formula, space group, system, functional, result, lab value
CsGeB₃O₇, Pna2₁, -, HSE, calculated band-gap energy 6.62 eV, band gap 5.76 eV
cerium tetraboride, P4/mbm, -, vdW-DF-cx, cell length a 7.162 Å; unit-cell edge length c 4.061 Å, "a = 7.203, c = 4.101 Å (diffraction)"
spinel cobalt chromite, -, -, r²SCAN+D4, V/N 10.2 Å³ per atom, volume 10.34 Å³/atom (diffraction)
C15 LaRh₂, -, -, LAK, total magnetic moment per atom 0.00 Bohr magnetons per atom, -
EuIr₂Si₂, I4/mmm, -, LDA, formation energy from the elements -1.05 eV atom⁻¹, -
chromium(III) oxychloride, Pmmn, at the r2SCAN+U+rVV10 geometry, r²SCAN with its own U and V, site-resolved spin magnetic moment of Cr 2.52 Bohr magnetons, -
yttrium gallium garnet, Ia-3d, -, revTPSS, V/N 11.8 Å³ per atom, volume 11.55 Å³/atom (diffraction)
3R-silver indium oxide, -, -, HSEsol, V/N 14.3 Å³ per atom, volume 14.63 Å³/atom (diffraction)
TlCl, Pm-3m, -, vdW-DF-cx, C33 47.7 GPa; C44 12.1 GPa; C66 12.1 GPa, C44 7.6 GPa (single crystal)
La₃Te₄, I-43d, -, HSEsol, V/N 31.1 Å³ per atom, volume 31.88 Å³/atom (diffraction)
pyrite-type NiS2, Pa-3, -, GGA-PBEsol, V/N 14.0 Å³ per atom, "volume 15.24 Å³/atom (135 K, diffraction)"
CsLu₇S₁₁, Cmce, -, PBE+D3, V/N 24.6 Å³ per atom, "volume 25.13 Å³/atom (293 K, diffraction)"